When tetragonal TaMoRu3Co3 (space group P4mm) is calculated with DFT-r2SCAN, the E_f is 0.00 eV atom⁻¹.
When CuPt-ordered GaP0.5As0.5 (space group R3m) (-1.5% uniaxial deformation along [0001]) is calculated with DFT-PBE, the strain-induced change in total energy is 2.252 meV/atom and the uniaxial tensile stress (negative in compression) is -2.066 GPa.
We ran DFT (LDA) on K2MoCl6 (space group Fm-3m) and found that its E_f is -1.59 eV atom⁻¹. Measurements on K2MoCl6 (Fm-3m) find a formation enthalpy of -1475 kJ/mol (single crystal, 298 K).
When cubic PbSn (space group Pm-3m) is calculated with DFT-PBE, the volume is 30.1 Å3/atom.
We ran DFT-PBEsol on cubic PbSnHfZrO6 (space group F-43m) (fixed PbSnHfTiO6 cell) and found that its effective mass of electrons is 0.24 m₀.
When cubic Mg3Ag2Te4 (space group P-43m) is calculated with LAK (remark: without LO-TO splitting), the highest Γ-point phonon frequency is 249 cm^-1.
We ran DFT-PBE on CdGeSi2O7 (space group C2) and found that its volume is 11.3 Å3/atom.
We ran PET-OMat-S (machine-learned potential) on calcite-type CdCO3 and found that its volume is 12.1 Å3/atom. Experimentally, it has a volume of 11.39 Å³/atom (diffraction).
When rhombohedral Na4VSiF12 (space group R-3m) is calculated with DFT-PBEsol, the volume is 12.4 Å3/atom.
We ran SevenNet-0 (machine-learned potential) on monoclinic PtNi3Ge2Si2 (space group Pm) ((001) biaxial strain, ε = +1.5%) and found that its strain-induced change in total energy is 2.605 meV/atom and its average in-plane normal stress (+ tensile, − compressive) is 2.021 GPa.
When ScTaO4 (space group P21) is calculated with DFT-r2SCAN, the effective mass of electrons is 2.14 m₀.
When rhombohedral CeB3C3 (space group R3m) is calculated with DFT-r2SCAN, the net magnetic moment μ is 0.11 Bohr magnetons per atom.
When monoclinic Au2P3 (space group C2/m) (+3% uniaxial deformation along [001]) is calculated with DFT-PBEsol, the strain-induced change in total energy is 3.276 meV/atom and the uniaxial tensile stress (negative in compression) is 1.928 GPa.
We ran DFT-PBEsol on tetragonal SnSi2Ge3 (space group I-4m2) ((001) biaxial strain, ε = +0.75%) and found that its strain-induced change in total energy is 0.926 meV/atom and its average in-plane normal stress (+ tensile, − compressive) is 0.910 GPa.
When orthorhombic CoAgSi2 (space group Pmn2_1) is calculated with DFT-r2SCAN (remark: doubtful: it includes the strain energy of another functional's geometry), the E_f is 0.17 eV atom⁻¹.
We ran DFT-r2SCAN on W3ReS5Se3 (space group P3m1) and found that its DOS within ~0.4 eV of E_F is 0.240 states/eV per atom.
When beta-Hf is calculated with DFT-PBEsol, the DOS within ~0.2 eV of E_F is 1.794 states/eV per atom and the mean Fermi velocity ⟨v_F⟩ is 4.107 10⁵ m/s.
When monoclinic ordered Cs0.5Li0.5HO (space group Pm) is calculated with DFT-PBE, the calculated band-gap energy is 3.11 eV.
We ran DFT-PBEsol on MnFe2Ni3 (space group Pmmm) (+0.75% biaxial strain in the (100) plane) and found that its DOS within ~0.2 eV of E_F is 1.083 states/eV per atom, its electron spin polarization in an energy window around E_F is 27.70 %, its maximum local spin moment is 2.435 μB, its strain-induced change in total energy is 1.723 meV/atom and its average in-plane normal stress (+ tensile, − compressive) is 3.123 GPa.
When tetragonal SbCrN (space group P4/nmm) is calculated with rSCAN, the net magnetic moment μ is 0.18 Bohr magnetons per atom.
We ran DFT-PBE on tetragonal WCrO6 (space group P4/mmm) and found that its DOS within ~0.2 eV of E_F is 0.449 states/eV per atom.
When nitratine (NaNO3) (space group R-3c) is calculated with DFT-PBEsol, the static relative permittivity is 5.4. In experiments on it, the static permittivity is 5.2 (293 K).
We ran revTPSS on a 2D slab of GeSb2S4 (remark: doubtful) and found that its EA is 4.89 eV.
When orthorhombic CuInAsCl (space group I2_12_12_1) ((100) biaxial strain, ε = -1%) is calculated with DFT-PBEsol, the volume is 23.9 Å3/atom.